We ran GFN1-xTB (tight binding) on SiGe7 [P-43m] and found that its volume is 24.0 Å³ per atom.

When tetragonal GeF2 (germanium difluoride) [P4_12_12] is calculated with DFT (PBEsol), the volume is 15.9 Å³ per atom. Experimentally, GeF2 (P212121) has a volume of 16.73 Å³/atom (diffraction).

We ran GFN1-xTB (tight binding) on tetragonal SnSi2Ge3 [I-4m2] and found that its volume is 24.5 Å³ per atom.

We ran PET-MAD-S 1.6 (machine-learned potential) on tetragonal magnesium cadmium lead fluoride (Mg2CdPbF8) [I4/mmm] and found that its volume is 12.5 Å³ per atom.

When cubic Cd4Se3S [P-43m] is calculated with DFT (PBEsol), the volume is 27.3 Å³ per atom.

When monoclinic FeTi2S2Se2 [C2/m] is calculated with DFT (PBEsol), the volume is 15.6 Å³ per atom.

When tetragonal yttrium iron boride (YFe2B2) [I4/mmm] is calculated with DFT (PBEsol), the volume is 11.8 Å³ per atom.

When triclinic lithium gallium aluminum germanide (Li2Ga2AlGe) [P1] is calculated with DFT (PBEsol), the volume is 17.6 Å³ per atom.

When zinc-blende ZnS is calculated with PET-MAD-S 1.6 (machine-learned potential), the volume is 19.6 Å³ per atom. As measured, it has a volume of 19.84 Å³/atom (diffraction).

When tetragonal Hg2TeSe [P-4m2] is calculated with PBE+D3(BJ), the volume is 32.4 Å³ per atom.

We ran PET-OMat-S (machine-learned potential) on monoclinic LiSrCa3GaAs4 [Cm] and found that its volume is 25.4 Å³ per atom.

When trigonal Cd2HgSeTe2 [P3m1] is calculated with Stillinger-Weber (force field), the volume is 31.7 Å³ per atom.

We ran CHGNet 0.3.0 (machine-learned potential) on cubic cesium rubidium chloride (Cs3RbCl4) [Pm-3m] and found that its volume is 42.9 Å³ per atom.

We ran DFT (PBEsol) on tetragonal Th4As3PTe4 [I-42m] and found that its volume is 26.2 Å³ per atom.

When hexagonal Y4As2Se3 [P-6m2] is calculated with DFT (PBEsol), the volume is 26.6 Å³ per atom.

When monoclinic indium tantalate is calculated with DFT (PBEsol), the volume is 12.1 Å³ per atom. When it is measured, the volume is 11.98 Å³/atom (diffraction).

We ran r2SCAN meta-GGA on Al5InN6 [P31m] and found that its volume is 11.1 Å³ per atom.

When Mg5Al2Zn [Amm2] is calculated with DFT (PBEsol), the volume is 19.4 Å³ per atom.

When orthorhombic iridium tin oxide (IrSnO4) [Cmmm] is calculated with SevenNet-l3i5 (machine-learned potential), the volume is 11.9 Å³ per atom.

When monoclinic scandium aluminum nitride (Sc3AlN4) [C2/m] is calculated with SevenNet-l3i5 (machine-learned potential), the volume is 10.9 Å³ per atom.

When trigonal In6Al5GaS6Se6 [P31m] is calculated with PET-OMat-S+D3(BJ) (machine-learned potential), the volume is 25.1 Å³ per atom.

We ran DFT (PBEsol) on trigonal sodium copper sulfide (NaCu4S4) [P-3m1] and found that its volume is 16.4 Å³ per atom.

When CoCuAl [F-43m] is calculated with DFT (PBE), the volume is 14.3 Å³ per atom.

We ran bond-order (force field) on rhombohedral Cd5SeTe4 [R3m] and found that its volume is 32.7 Å³ per atom.

We ran PET-OMat-S (machine-learned potential) on orthorhombic GeSi3 [Cmcm] and found that its volume is 21.1 Å³ per atom.

When monoclinic hafnium titanium silicide (HfTiSi2) [P2_1/m] is calculated with DFT (PBEsol), the volume is 15.7 Å³ per atom.

We ran DFT (PBE) on cubic In4SbAs3 [P-43m] and found that its volume is 31.0 Å³ per atom.

We ran PBE+D3(BJ) on HfZrSe2Te2 [Pm] and found that its volume is 26.5 Å³ per atom.

When Au2Cu2InSn [I4mm] is calculated with PET-MAD-S 1.6 (machine-learned potential), the volume is 17.9 Å³ per atom.

We ran SevenNet-l3i5+D3(BJ) (machine-learned potential) on tetragonal CsRbFCl [P4mm] and found that its volume is 33.9 Å³ per atom.

We ran DFT (PBEsol) on tetragonal WP (tungsten phosphide) [I4_1md] and found that its volume is 14.3 Å³ per atom. As measured, WP (Pnma) has a volume of 14.39 Å³/atom (diffraction).

When trigonal TiSi3O8 [P3m1] is calculated with DFT (PBEsol), the volume is 18.8 Å³ per atom.